{"compound": "Li₄OI₂", "system": "sheet, ε_biax = +1.5% in plane", "method": "LDA", "calculated band gap [eV]": 4.32}
{"compound": "MoSeTe", "space_group": "P6₃mc", "system": "under biaxial strain of -0.5% in the (0001) plane", "method": "GW (G₀W₀@PBE)", "calculated band gap [eV]": 0.91}
{"compound": "Sb₂GaP₂As", "space_group": "P3m1", "method": "HSE06+D3(BJ)", "calculated band gap [eV]": 0.00}
{"compound": "Bi3AsO7", "space_group": "P-1", "system": "-1% biaxial strain in the (001) plane", "method": "GGA-PBE", "calculated band gap [eV]": 2.05}
{"compound": "WMoS4", "space_group": "P-6m2", "system": "+1.5% biaxial strain in the (0001) plane", "method": "GGA-PBEsol", "calculated band gap [eV]": 0.66, "experiment": "unstrained WMoS4 (alloy, P63/mmc): band gap = 1.4 eV (photoluminescence at ambient conditions)"}
{"compound": "cesium hexachloroplatinate", "space_group": "Fm-3m", "system": "under uniaxial strain of -0.75% in the [001] direction", "method": "HSEsol", "calculated band gap [eV]": 3.42, "experiment": "unstrained Cs2PtCl6 (Fm-3m): optical gap = 2.16 eV (powder)"}
{"compound": "ordered W₀.₅Mo₀.₅O₂", "space_group": "Pnc2", "method": "LDA", "calculated band gap [eV]": 0.00}
{"compound": "molybdenum ditelluride", "system": "sheet", "method": "GGA-PBEsol", "calculated band gap [eV]": 1.19}